DFT results

Compound & Symmetry & System & Functional & Computed VBM–CBM gap [eV] & expt. \\
\hline
monoclinic In₂Ga₄AsP₃Sb₂ & C2 & - & revPBE0 & 1.33 & - \\
wurtzite InP & P63mc & -1.5% biaxial strain in the (10-10) plane & HSE06 hybrid DFT & 1.53 & InP (P63mc): band gap = 1.42 eV (nanostructure, 300 K, photoluminescence) \\